First-principles data

CrPd12 [Im-3, No. 204] by r²SCAN (remark: not the ground state; without LO-TO splitting) -> highest zone-center phonon 229 cm⁻¹
In2AlP3 [C2/m, No. 12], +0.75% biaxial strain in the (001) plane by r²SCAN -> volume 20.0 Å³ per atom
Cs2MnF5 [P4/mmm] by PBEsol (remark: not the ground state) -> magnetic moment 0.50 μB per atom
HfNbPtS6 [P3m1, No. 156] by r²SCAN+D3(BJ) -> reflectance at 589 nm 36.28 %, refractive index at 589 nm 3.724, extinction coefficient at 589 nm 1.030, refractive index at 193 nm 2.213, extinction coefficient at 193 nm 1.806
C10H12P2O4 [P-1, No. 2], at 1 GPa by SOGGA11 -> electron effective mass 2.09 electron masses
Os2Fe4GaSn [Amm2, No. 38], +1.2% biaxial strain in the (010) plane by PBEsol -> longest distance from Os to its first shell of neighbours 2.837 Å, strain normal to the (010) plane -0.995 %
Re3Pt [Pm-3m, No. 221] by LDA -> density of states within about 0.2 eV of the Fermi level 0.878 states/eV per atom, mean Fermi velocity 4.780 10⁵ m/s
LuPb [I41/amd], on the lattice of UPb by PBEsol -> mean distance to the nearest neighbour 3.184 Å, mean distance from the Lu site to its 12 nearest neighbours 3.311 Å
Cs2NaTa3O9 [P-3m1, No. 164] by PBEsol -> elastic constant C33 328.4 GPa, elastic constant C44 133.9 GPa, Poisson's ratio (Hill average) 0.243, longitudinal speed of sound in a polycrystal 6.644 km/s, transverse speed of sound in a polycrystal 3.869 km/s, elastic Debye temperature 539.5 K
La2CoSiGe [Cm, No. 8] by r²SCAN -> density of states within about 0.2 eV of the Fermi level 0.773 states/eV per atom
LiCrSe2 [R-3m] by HSE03 -> hole mass (harmonic mean over directions) 0.567 m_e, largest spin moment on one atom 3.168 μB
LaPtSbO6 [P312], -0.8% biaxial strain in the (10-10) plane by HSE06+BSE (remark: doubtful) -> binding energy of the lowest direct exciton 1.789 eV
Y4Ti3O12 [R-3, No. 148] by MACE-MPA-0 (machine-learned potential) -> shear modulus (Hill average) 80.20 GPa, Young's modulus (Hill average) 208.7 GPa, elastic constant C11 316.5 GPa, elastic constant C12 167.9 GPa, elastic constant C13 105.8 GPa, elastic constant C33 225.7 GPa
ordered CdAs0.75P1.25 [P1, No. 1] by revM06 -> computed smallest direct gap 3.521 eV
C8H6I4 [P-1] by TASK -> hole mass (harmonic mean over directions) 1.258 m_e
Cs2UO2I4 [C2/m, No. 12] by PBEsol (remark: doubtful) -> electron effective mass 4.88 electron masses
MnFe2SiGe [Pm, No. 6] by PET-OMat-S (machine-learned potential) -> shear modulus (Hill average) 73.31 GPa, Young's modulus (Hill average) 187.3 GPa, highest zone-centre vibration of the computed cell 404.1 cm⁻¹, energy relative to the P2/m order 1.181 meV/atom, Poisson's ratio (Hill average) 0.277, longitudinal speed of sound in a polycrystal 5.849 km/s
HfTa6Nb2 [P-3m1] by PBEsol -> volume 18.0 Å³ per atom
Al4SiC4 [P63mc, No. 186] by PBEsol -> shear modulus (Hill average) 124.6 GPa, Young's modulus (Hill average) 301.9 GPa, elastic constant C11 362.5 GPa, elastic constant C12 122.5 GPa, elastic constant C13 53.89 GPa
CaLa2Ni4Ga2 [C2/m, No. 12] by r²SCAN -> density of states within about 0.2 eV of the Fermi level 0.595 states/eV per atom
BiSbOSe2 [Cmc21] by WC -> hole mass (harmonic mean over directions) 0.484 m_e
Fe3RhSi4 [R3, No. 146] by LDA -> density of states within about 0.2 eV of the Fermi level 0.795 states/eV per atom, spin polarisation near the Fermi level 18.37 %, largest spin moment on one atom 0.371 μB
Fe2CoNi [P4/mmm], -3% biaxial strain in the (110) plane by LDA (VWN) -> density of states within about 0.2 eV of the Fermi level 1.141 states/eV per atom, mean Fermi velocity 2.414 10⁵ m/s, spin polarisation near the Fermi level -68.86 %, largest spin moment on one atom 2.553 μB
TiWCo5RhAl4 [Pmmm, No. 47] by PBEsol -> volume 12.4 Å³ per atom
Zr2WReS8 [Pmm2, No. 25], +4.5% shear strain between [100] and [001] by TPSS -> density of states within about 0.4 eV of the Fermi level 0.398 states/eV per atom
ZrCr2B4 [Immm, No. 71], on the lattice of TaCr2B4 by r²SCAN (remark: doubtful: the average over energy may be far from the value at the Fermi level itself, and can even change the other way) -> density of states within about 0.2 eV of the Fermi level 0.548 states/eV per atom
Mg2Sc2Pd3Pt9 [Cm], Cm order with 42% unlike pairs by PET-OMAD-S (machine-learned potential) (remark: without LO-TO splitting) -> highest zone-center phonon 284 cm⁻¹
gallium orthotantalate [Cmmm, No. 65] by PBEsol (remark: without LO-TO splitting) -> highest zone-center phonon 817 cm⁻¹
wurtzite aluminium arsenide, +1% uniaxial strain along [0001] by rSCAN -> hole mass (harmonic mean over directions) 0.320 m_e, energy relative to the unstrained cell 1.039 meV/atom, uniaxial stress, positive in tension 1.476 GPa
dicalcium stannate [Fddd, No. 70] by r²SCAN -> volume 15.4 Å³ per atom; vs measured: Ca2SnO4 (Pbam): volume = 13.02 Å³/atom (diffraction)
BeHgZn2Te4 [R3m, No. 160] by BEEF-vdW -> shear modulus (Hill average) 18.96 GPa, Young's modulus (Hill average) 49.11 GPa, elastic constant C11 65.73 GPa, elastic constant C12 25.57 GPa, elastic constant C13 23.93 GPa
In4Al3Sb7 [R3m, No. 160], R3m order with 29% unlike pairs by r²SCAN -> formation energy -0.23 eV per atom